{"formula": "Bi4I4SSe3", "sg": "Pm", "xc": "PET-MAD-S 1.6+D3(BJ) (machine-learned potential)", "VRH shear modulus G [GPa]": 8.98, "E_VRH [GPa]": 23.23, "νH": 0.293}
{"formula": "In2GaAlS6 (indium gallium aluminum sulfide)", "sg": "P-6m2", "xc": "SevenNet-0 (machine-learned potential)", "VRH shear modulus G [GPa]": 19.61, "E_VRH [GPa]": 53.90, "single-crystal elastic constant C11 [GPa]": 92.55, "single-crystal elastic constant C12 [GPa]": 71.64, "single-crystal elastic constant C13 [GPa]": 52.12, "single-crystal elastic constant C33 [GPa]": 108.0}
{"formula": "Br2Cu3I", "sg": "P-3m1", "xc": "GFN1-xTB (tight binding)", "VRH shear modulus G [GPa]": 22.42, "E_VRH [GPa]": 60.62, "single-crystal elastic constant C11 [GPa]": 98.51, "single-crystal elastic constant C12 [GPa]": 54.15, "single-crystal elastic constant C13 [GPa]": 53.44}
{"formula": "CdZnTe2 (cadmium zinc telluride)", "sg": "I-42d", "xc": "MACE-MPA-0 (machine-learned potential)", "VRH shear modulus G [GPa]": 15.86, "E_VRH [GPa]": 41.98, "single-crystal elastic constant C11 [GPa]": 52.48, "single-crystal elastic constant C12 [GPa]": 33.94, "single-crystal elastic constant C13 [GPa]": 33.57, "single-crystal elastic constant C33 [GPa]": 50.00}
{"formula": "ZB gallium(III) arsenide", "xc": "r²SCAN", "VRH shear modulus G [GPa]": 46.01, "E_VRH [GPa]": 113.9, "single-crystal elastic constant C11 [GPa]": 115.8, "single-crystal elastic constant C12 [GPa]": 50.76, "single-crystal elastic constant C44 [GPa]": 58.03, "experimental value": "shear modulus = 46.6 GPa, Young's modulus = 119 GPa (single crystal), C11 = 118.1 GPa (zincblende, single crystal, pure), C12 = 53.72 GPa (zincblende, single crystal, 298 K, adiabatic), C44 = 59.4 GPa (zinc blende)"}
{"formula": "InAl4Sb5 (indium aluminum antimonide)", "sg": "Cm", "xc": "PET-OMat-S (machine-learned potential)", "VRH shear modulus G [GPa]": 25.11, "E_VRH [GPa]": 63.64}
{"formula": "GePd2Pt2Si3", "sg": "Pm", "xc": "MACE-MPA-0 (machine-learned potential)", "VRH shear modulus G [GPa]": 58.00, "E_VRH [GPa]": 154.8}
{"formula": "Fe-Co-Au compound Fe2Co2Au3", "sg": "I4mm", "xc": "PET-OMat-S (machine-learned potential)", "VRH shear modulus G [GPa]": 36.93, "E_VRH [GPa]": 102.3, "single-crystal elastic constant C11 [GPa]": 188.5, "single-crystal elastic constant C12 [GPa]": 119.3, "single-crystal elastic constant C13 [GPa]": 138.8, "single-crystal elastic constant C33 [GPa]": 168.2}
{"formula": "PdReS4 (palladium rhenium sulfide)", "sg": "Imma", "xc": "PET-OMat-S (machine-learned potential)", "VRH shear modulus G [GPa]": 21.34, "E_VRH [GPa]": 54.03, "νH": 0.266, "longitudinal sound velocity vl (polycrystalline) [km s⁻¹]": 3.384, "transverse sound velocity vt of the polycrystalline aggregate [km s⁻¹]": 1.911, "Debye temperature ΘD from the average sound velocity [K]": 233.4}
{"formula": "AsGaInP", "sg": "R3m", "xc": "GGA-PBEsol", "VRH shear modulus G [GPa]": 34.84, "E_VRH [GPa]": 88.79, "single-crystal elastic constant C11 [GPa]": 113.8, "single-crystal elastic constant C12 [GPa]": 40.98, "single-crystal elastic constant C13 [GPa]": 36.40, "single-crystal elastic constant C33 [GPa]": 135.1}
{"formula": "VFe2Al", "sg": "Fm-3m", "xc": "PET-OMat-S (machine-learned potential)", "VRH shear modulus G [GPa]": 133.9, "E_VRH [GPa]": 332.7, "νH": 0.243, "longitudinal sound velocity vl (polycrystalline) [km s⁻¹]": 7.615, "transverse sound velocity vt of the polycrystalline aggregate [km s⁻¹]": 4.439, "Debye temperature ΘD from the average sound velocity [K]": 647.9}
{"formula": "GaAl6P7 (gallium aluminum phosphide)", "sg": "Cm", "xc": "MACE-MPA-0+D3(BJ) (machine-learned potential)", "VRH shear modulus G [GPa]": 43.15, "E_VRH [GPa]": 113.1, "νH": 0.310, "theoretical Vickers hardness (Hv, empirical model) [GPa]": 6.516, "longitudinal sound velocity vl (polycrystalline) [km s⁻¹]": 7.707, "transverse sound velocity vt of the polycrystalline aggregate [km s⁻¹]": 4.045}
{"formula": "rock-salt SrO", "sg": "Fm-3m", "xc": "r²SCAN", "VRH shear modulus G [GPa]": 59.95, "E_VRH [GPa]": 148.2, "single-crystal elastic constant C11 [GPa]": 185.0, "single-crystal elastic constant C12 [GPa]": 47.94, "single-crystal elastic constant C44 [GPa]": 54.83, "experimental value": "shear modulus = 59 GPa (rocksalt), Young's modulus = 143 GPa (cubic, polycrystal, 293 K), C11 = 160.1 GPa (rock salt, single crystal), C12 = 46 GPa (rocksalt), C44 = 56 GPa (NaCl type, single crystal, 298 K, adiabatic)"}
{"formula": "AgNi3In2", "sg": "P-6m2", "xc": "MACE-MPA-0 (machine-learned potential)", "VRH shear modulus G [GPa]": 40.82, "E_VRH [GPa]": 106.5, "single-crystal elastic constant C11 [GPa]": 166.4, "single-crystal elastic constant C12 [GPa]": 79.09, "single-crystal elastic constant C13 [GPa]": 42.29, "single-crystal elastic constant C33 [GPa]": 163.5}
{"formula": "Mn3Ag2Cu5", "sg": "P4/mmm", "xc": "MACE-MPA-0 (machine-learned potential)", "VRH shear modulus G [GPa]": 30.98, "E_VRH [GPa]": 84.52, "single-crystal elastic constant C11 [GPa]": 142.6, "single-crystal elastic constant C12 [GPa]": 62.69, "single-crystal elastic constant C13 [GPa]": 107.8, "single-crystal elastic constant C33 [GPa]": 124.3}
{"formula": "Li3AuO (lithium gold oxide)", "sg": "Pm-3m", "xc": "GGA-PBE", "VRH shear modulus G [GPa]": 32.91, "E_VRH [GPa]": 81.48, "single-crystal elastic constant C11 [GPa]": 82.47, "single-crystal elastic constant C12 [GPa]": 36.44, "single-crystal elastic constant C44 [GPa]": 41.83}
{"formula": "B20 GeRu", "xc": "PET-MAD-S 1.6 (machine-learned potential)", "VRH shear modulus G [GPa]": 66.48, "E_VRH [GPa]": 173.9, "single-crystal elastic constant C11 [GPa]": 205.8, "single-crystal elastic constant C12 [GPa]": 123.5, "single-crystal elastic constant C44 [GPa]": 91.69, "νH": 0.308}
{"formula": "Zr-Al-Pb compound ZrAlPb2", "sg": "Pmma", "xc": "PET-OMat-S (machine-learned potential)", "VRH shear modulus G [GPa]": 10.16, "E_VRH [GPa]": 28.68, "ω_max(Γ) of the simulation cell [1/cm]": 194.5, "νH": 0.411, "longitudinal sound velocity vl (polycrystalline) [km s⁻¹]": 2.747, "transverse sound velocity vt of the polycrystalline aggregate [km s⁻¹]": 1.067}
{"formula": "Pb2TiSnO6 (lead titanium tin oxide)", "sg": "P4/mmm", "xc": "MACE-MPA-0 (machine-learned potential)", "VRH shear modulus G [GPa]": 80.81, "E_VRH [GPa]": 207.7, "single-crystal elastic constant C11 [GPa]": 274.2, "single-crystal elastic constant C12 [GPa]": 109.3, "single-crystal elastic constant C13 [GPa]": 106.2, "single-crystal elastic constant C33 [GPa]": 259.2}
{"formula": "Ag-Tl compound AgTl", "sg": "P4/mmm", "xc": "PET-OMat-S (machine-learned potential)", "remark": "doubtful: it relaxed to a cell whose proportions differ from the given one's by over 8%", "VRH shear modulus G [GPa]": 4.43, "E_VRH [GPa]": 12.73, "single-crystal elastic constant C11 [GPa]": 43.40, "single-crystal elastic constant C12 [GPa]": 28.24, "single-crystal elastic constant C13 [GPa]": 29.99, "single-crystal elastic constant C33 [GPa]": 39.45}
{"formula": "body-centered cubic tantalum metal", "xc": "CHGNet 0.3.0 (machine-learned potential)", "VRH shear modulus G [GPa]": 26.90, "E_VRH [GPa]": 77.16, "single-crystal elastic constant C11 [GPa]": 225.4, "single-crystal elastic constant C12 [GPa]": 179.6, "single-crystal elastic constant C44 [GPa]": 29.94, "νH": 0.434, "experimental value": "shear modulus = 69 GPa (bcc (A2)), Young's modulus = 185 GPa (annealed), C11 = 267 GPa (single crystal, 300 K), C12 = 161 GPa (single crystal, 300 K), C44 = 82.55 GPa (cubic, single crystal, 298 K), Poisson's ratio = 0.34 (polycrystal, 295 K)"}
{"formula": "AsHgNSn", "sg": "P3m1", "xc": "PET-OMAD-S (machine-learned potential)", "VRH shear modulus G [GPa]": 26.68, "E_VRH [GPa]": 70.56, "single-crystal elastic constant C11 [GPa]": 115.0, "single-crystal elastic constant C12 [GPa]": 50.95, "single-crystal elastic constant C13 [GPa]": 34.55, "single-crystal elastic constant C33 [GPa]": 126.1}
{"formula": "BiTe", "sg": "P-3m1", "xc": "GFN1-xTB (tight binding)", "VRH shear modulus G [GPa]": 27.05, "E_VRH [GPa]": 72.16, "single-crystal elastic constant C11 [GPa]": 110.1, "single-crystal elastic constant C12 [GPa]": 37.76, "single-crystal elastic constant C13 [GPa]": 66.65, "single-crystal elastic constant C33 [GPa]": 91.29}
{"formula": "bismoclite (bismuthyl chloride)", "xc": "DFT-LDA", "VRH shear modulus G [GPa]": 35.14, "E_VRH [GPa]": 91.07, "single-crystal elastic constant C11 [GPa]": 146.5, "single-crystal elastic constant C12 [GPa]": 78.15, "single-crystal elastic constant C13 [GPa]": 47.69}
{"formula": "GaInS2Te", "sg": "Imm2", "xc": "PET-MAD-S 1.6 (machine-learned potential)", "VRH shear modulus G [GPa]": 15.73, "E_VRH [GPa]": 38.77, "νH": 0.233, "longitudinal sound velocity vl (polycrystalline) [km s⁻¹]": 3.223, "transverse sound velocity vt of the polycrystalline aggregate [km s⁻¹]": 1.903, "Debye temperature ΘD from the average sound velocity [K]": 204.8}
{"formula": "FePdB (iron palladium boride)", "sg": "Cm", "xc": "MACE-MPA-0 (machine-learned potential)", "VRH shear modulus G [GPa]": 69.45, "E_VRH [GPa]": 187.8}
{"formula": "GaAlO3 (gallium aluminum oxide)", "sg": "R-3", "xc": "GGA-PBEsol", "VRH shear modulus G [GPa]": 117.3, "E_VRH [GPa]": 300.8, "single-crystal elastic constant C11 [GPa]": 422.6, "single-crystal elastic constant C12 [GPa]": 166.6, "single-crystal elastic constant C13 [GPa]": 125.4}
{"formula": "Al2In4P3Sb3", "sg": "Cm", "xc": "PET-OMat-S (machine-learned potential)", "VRH shear modulus G [GPa]": 26.23, "E_VRH [GPa]": 67.00}
{"formula": "Mg2Zn3Se5 (magnesium zinc selenide)", "sg": "R3m", "xc": "MACE-MPA-0 (machine-learned potential)", "VRH shear modulus G [GPa]": 21.51, "E_VRH [GPa]": 56.68, "single-crystal elastic constant C11 [GPa]": 83.39, "single-crystal elastic constant C12 [GPa]": 40.72, "single-crystal elastic constant C13 [GPa]": 30.45, "single-crystal elastic constant C33 [GPa]": 96.74}
{"formula": "La-Pd-In-Ga compound LaPdInGa", "sg": "Cmmm", "xc": "MACE-MPA-0 (machine-learned potential)", "VRH shear modulus G [GPa]": 28.87, "E_VRH [GPa]": 75.88}
{"formula": "TaWB2", "sg": "R-3m", "xc": "PET-OMAD-S (machine-learned potential)", "VRH shear modulus G [GPa]": 144.6, "E_VRH [GPa]": 366.1, "single-crystal elastic constant C11 [GPa]": 446.5, "single-crystal elastic constant C12 [GPa]": 152.3, "single-crystal elastic constant C13 [GPa]": 186.6, "single-crystal elastic constant C33 [GPa]": 403.7}
{"formula": "Al3InN2P2", "sg": "Pm", "xc": "GGA-PBE", "VRH shear modulus G [GPa]": 57.00, "E_VRH [GPa]": 145.9, "νH": 0.280, "theoretical Vickers hardness (Hv, empirical model) [GPa]": 8.607, "longitudinal sound velocity vl (polycrystalline) [km s⁻¹]": 7.145, "transverse sound velocity vt of the polycrystalline aggregate [km s⁻¹]": 3.953}